WMoSi4 in P2 by PET-OMat-S (machine-learned potential) -> modulus of rigidity (Hill average) 130.8 GPa, E$_{VRH}$ 323.8 GPa, Poisson's ratio ν$_H$ in the Hill approximation 0.237
stannous fluoride (SnF$_2$) in Fm$\bar{3}$m by PBEsol -> average ε$_∞$ 3.881, n$_{avg}$ (long-wavelength limit, mean over directions) 1.970, extraordinary minus ordinary refractive index 0.000
Sr4AlGa3Si4H4 in P3m1 by PET-OMat-S (machine-learned potential) -> average volume per atom 19.0 Å3/atom
cadmium zinc sulfide (CdZn$_2$S$_3$) in P3m1, copper-on-cadmium substitution, 1/4 substitution by HSE06 -> calculated ε(lowest unoccupied) − ε(highest occupied) 0.000 eV
sodium ruthenium oxide (Na$_2$RuO$_3$) in C2/m by MACE-MPA-0 (machine-learned potential) -> average volume per atom 11.7 Å3/atom [experimental value: Na2RuO3 (C2/c): volume 11.30 Å³/atom (diffraction)]
InGa3PAs2Sb in Pmm2 by PBE (remark: doubtful: the gap is so narrow that the bands may be inverted) -> reciprocal of the direction-averaged inverse hole effective mass 0.058 mₑ
indium gold antimonide (InAuSb$_2$) in P3m1, (11$\bar{2}$0) face, film thickness 8.6 Å by PBEsol -> specific surface energy 0.19 J m-2
CsCNS in Pnma by LDA -> calculated largest gap near E$_F$ 4.220 eV, calculated ε(lowest unoccupied) − ε(highest occupied) 4.220 eV
alpha-cristobalite-like carbon dioxide by B3LYP -> calculated minimum direct band gap 9.328 eV
Co$_5$NiCu$_2$ intermetallic in P2/m by PBEsol -> formation energy from the elements 0.07 eV atom⁻¹
rutile iridium oxide, (100) face, film thickness 6.8 Å by PBE -> specific surface energy 1.89 J m-2
Pb2ZrTiO6 in Amm2, (010) surface, 12.0 Å film by LDA (remark: doubtful: it includes the strain energy of another functional's geometry) -> specific surface energy 1.02 J m-2
cobalt monoboride (CoB), (010) thin film, ca. 11 Å thick, outermost boron exchanged for phosphorus by PBEsol -> mean NN distance 2.052 angstrom, thickness between the outermost atoms 11.01 angstrom, distance from a substituted site to the nearest host atom in the film 2.266 angstrom
Li$_3$GaAlInO$_6$ in Cm by PBEsol -> reciprocal of the direction-averaged inverse hole effective mass 1.206 mₑ, Li$_3$GaAl$_2$O$_6$–Li$_3$GaIn$_2$O$_6$ mixing energy (C2/m endmembers as reference) 21.60 meV/atom
platinum digermanide (PtGe$_2$) in Pnnm, (001) face, film thickness 5.8 Å by PBE -> mean density of states in a window of roughly ±0.2 eV centred on E$_F$ 0.502 states/eV per atom
LaVN2F2 in Imma, (110) surface, 8.0 Å film by PBEsol -> mean NN distance 1.872 angstrom, extent of the slab's atomic coordinates along the surface normal 7.481 angstrom, minimum interatomic distance 1.638 angstrom